Simulation summary

Crystal	Space group	System	Functional	Remark	Result	experimental value
TaWTi2C4	C2/m	-	PET-OMat-S (machine-learned potential)	-	formation energy -0.64 eV per atom	-
SrPbF₆	No. 148	on the lattice of SrSnF6	r²SCAN	-	computed smallest direct gap 4.780 eV	-
BiTl₂FeO₆	No. 1	spins up-up-down	HSE06	-	magnetic moment 0.17 μB per atom	-
Ru₇Co	No. 225	-	WC	-	density of states within about 0.2 eV of the Fermi level 1.050 states/eV per atom	-
Co5Cu3	R-3m	+0.75% biaxial strain in the (0001) plane	PBEsol	-	volume 10.9 Å³ per atom	-
anti-CdCl2-type Cs₂O	-	+3% biaxial strain in the (0001) plane	PBEsol	-	static dielectric constant 11.9	-
YTi₂N₃	No. 139	-1% biaxial strain in the (001) plane	r²SCAN	-	volume 11.1 Å³ per atom	-
D022 TaPd₃	-	at 5 GPa	r²SCAN	-	volume 14.9 Å³ per atom	TaPd3 (I4/mmm) at ambient pressure: volume = 15.01 Å³/atom (diffraction)
Kr	No. 229	-	MVS	-	computed band gap 9.01 eV	Kr (solid, Fm-3m): band gap = 11.7 eV (from Wannier series limit, n=2 and 3 lines, optical exciton series)
CsAuO	No. 139	-	HSE06	-	computed band gap 2.48 eV	-
CrPd₉Au₂	No. 139	I4/mmm order with 56% unlike pairs	r²SCAN	doubtful	magnetic moment 0.30 μB per atom	-
L10 CoPt	P4/mmm	spins 120° spiral	SOGGA	-	density of states within about 0.4 eV of the Fermi level 1.809 states/eV per atom; largest spin moment on one atom 1.462 μB; energy relative to the parallel start 200.2 meV per Co atom	CoPt (P4/mmm): ordered moment = 1.7 μB (for Co, on a powder)
C₂N₂Se	No. 61	on the lattice of C2N2S	r²SCAN	-	computed band gap 3.59 eV	-
CdO	No. 160	-	PBEsol	-	reflectance at 589 nm 15.05 %; refractive index at 589 nm 2.031; extinction coefficient at 589 nm 0.614; refractive index at 193 nm 1.699; extinction coefficient at 193 nm 0.620	CdO (phase not stated): refractive index = 2.49 (298 K, lithium line)
SrAg₂IrF₈	No. 10	on the lattice of BaAg2IrF8	PBEsol	-	density of states within about 0.4 eV of the Fermi level 0.496 states/eV per atom; spin polarisation near the Fermi level -32.40 %; largest spin moment on one atom 0.558 μB	-
GeSb6S10	R-3m	-1.5% biaxial strain in the (0001) plane	r²SCAN+rVV10	-	volume 23.4 Å³ per atom	-
Ti₆IrS₂	No. 189	-	PET-OMat-S (machine-learned potential)	-	elastic constant C44 65.23 GPa; Poisson's ratio (Hill average) 0.319; longitudinal speed of sound in a polycrystal 5.831 km/s; transverse speed of sound in a polycrystal 3.009 km/s; elastic Debye temperature 403.7 K	-
ordered Sn₁.₅Si₁.₅Pb	No. 156	on the lattice of Sn3Ge2Si3	PBEsol	-	density of states within about 0.2 eV of the Fermi level 0.141 states/eV per atom	-
Fe₄Co₃MnB₄	No. 38	-	rSCAN	-	magnetic moment 1.36 μB per atom	-
Ta₂Pd₃Au₄	No. 12	-	r²SCAN	-	density of states within about 0.2 eV of the Fermi level 0.389 states/eV per atom	-
ordered Cs₁.₅Rb₀.₂₅K₀.₂₅AuP	No. 8	-	PBEsol	-	electron effective mass 0.38 electron masses	-
wurtzite CdS	P63mc	+2% biaxial strain in the (10-10) plane	AM05	-	energy relative to the unstrained cell 5.020 meV/atom; mean in-plane stress, positive in tension 1.630 GPa	-
CeIrAl₄Ga₂	No. 123	-	PBEsol	-	volume 18.0 Å³ per atom	-
PbSn₂HgS₄	No. 65	-	PET-MAD-S 1.6 (machine-learned potential)	without LO-TO splitting	highest zone-center phonon 229 cm⁻¹	-
Sc₆IrCo₅	No. 65	+1.5% uniaxial strain along [001]	SevenNet-0 (machine-learned potential)	-	energy relative to the unstrained cell 0.902 meV/atom; uniaxial stress, positive in tension 1.264 GPa	-
Hf4TaNbSe6Te6	P1	-	rVV10	-	formation energy -0.82 eV per atom	-
ordered MgPbP₁.₅As₀.₅	No. 5	-	MN15-L	-	hole mass (harmonic mean over directions) 0.245 m_e	-
SrCd₅Bi₄	No. 164	-	r²SCAN	-	volume 31.1 Å³ per atom	-
Mg₅RhCu	No. 123	-	HSE06	-	lowest optical phonon at the zone centre (negative if imaginary) 71.37 cm⁻¹	-
Al₃BP₃Sb	No. 38	-	DD-RSH-CAM	-	computed band gap 1.35 eV	-
Ti₆ZnSn	No. 123	-0.75% biaxial strain in the (001) plane	PBEsol	-	density of states within about 0.2 eV of the Fermi level 1.006 states/eV per atom; energy relative to the unstrained cell 1.110 meV/atom; mean in-plane stress, positive in tension -1.246 GPa	-
D03 Fe₃Ge	-	no spin	PBEsol	-	lattice constant a 5.587 Å; density 9.146 g/cm³; mean distance to the nearest neighbour 2.419 Å	Fe3Ge (Fm-3m): a = 5.77 Å (nanostructure, HAADF-STEM)